MgLaPd2Ge2 (P-3m1, no. 164) by BLYP -> electronic DOS in a window of about ±0.2 eV centered on the Fermi energy 0.585 states/eV per atom
BaPt4Cd (F-43m), -1% biaxial strain in the (001) plane by HSE06 -> electronic DOS in a window of about ±0.2 eV centered on the Fermi energy 0.471 states/eV per atom, energy difference ΔE with respect to the unstrained lattice 2.192 meV atom⁻¹, average in-plane stress (σxx + σyy)/2 (tensile > 0) -1.904 GPa
Ca2Rh3Pd (R-3m, no. 166) by PBEsol -> electronic DOS in a window of about ±0.2 eV centered on the Fermi energy 0.878 states/eV per atom, shear modulus (VRH average) 58.11 GPa, isotropic Young's modulus in the Voigt–Reuss–Hill (VRH) scheme 152.3 GPa, stiffness matrix element C11 217.2 GPa, stiffness matrix element C12 113.9 GPa, stiffness matrix element C13 79.82 GPa
Ta5Rh (P4/mmm) by HSE06 -> electronic DOS in a window of about ±0.2 eV centered on the Fermi energy 0.637 states/eV per atom
L12 TaRh3, uniaxially strained by -3.6% along [110], zero transverse strain by HSE06 -> electronic DOS in a window of about ±0.2 eV centered on the Fermi energy 0.325 states/eV per atom, average band velocity magnitude at EF 7.255 10⁵ m/s, energy difference ΔE with respect to the unstrained lattice 36.10 meV atom⁻¹, uniaxial tensile stress (negative in compression) -23.82 GPa
ordered Ga0.4Al0.6 (R-3m, no. 166) by PBEsol -> electronic DOS in a window of about ±0.2 eV centered on the Fermi energy 0.420 states/eV per atom, Drude plasma energy ħω_p averaged over directions 11.83 eV, ab-plane unscreened plasma frequency 11.56 eV, c-axis Drude plasma frequency 12.36 eV, direction-averaged resistivity scaling figure of merit (ρ0λ) 5.264 10⁻¹⁶ Ω m², in-plane ρλ product 5.465 10⁻¹⁶ Ω m²
CoPSe (Pmn2_1, no. 31) by PBEsol -> electronic DOS in a window of about ±0.2 eV centered on the Fermi energy 0.090 states/eV per atom, shear modulus (VRH average) 106.6 GPa, isotropic Young's modulus in the Voigt–Reuss–Hill (VRH) scheme 260.8 GPa, νH 0.223, polycrystalline longitudinal elastic wave velocity vl 6.798 km/s, aggregate shear-wave velocity VS 4.057 km/s
TaNb2Mo5 (I4/mmm, no. 139) by r2SCAN+SOC -> electronic DOS in a window of about ±0.2 eV centered on the Fermi energy 0.478 states/eV per atom
ordered Zr0.5Ti0.5N (P-6m2, no. 187) by HSE06 -> electronic DOS in a window of about ±0.2 eV centered on the Fermi energy 0.231 states/eV per atom, average band velocity magnitude at EF 5.882 10⁵ m/s
ZrMo5 (P4/mmm) by LDA+U+SOC -> electronic DOS in a window of about ±0.2 eV centered on the Fermi energy 0.611 states/eV per atom
MnPd5 (P-62m, no. 189) by LDA (remark: not the ground state) -> electronic DOS in a window of about ±0.2 eV centered on the Fermi energy 1.371 states/eV per atom, spin polarization near the Fermi level 31.21 %, largest local spin magnetic moment μ_spin 3.617 μB
CeScSi (I4/mmm, no. 139) by PBEsol -> electronic DOS in a window of about ±0.2 eV centered on the Fermi energy 3.100 states/eV per atom, spin polarization near the Fermi level 50.59 %, largest local spin magnetic moment μ_spin 0.689 μB; vs observed: CeScSi (P-1): ordered moment = 1.51 μB (for Ce, 1.5 K, neutron powder diffraction)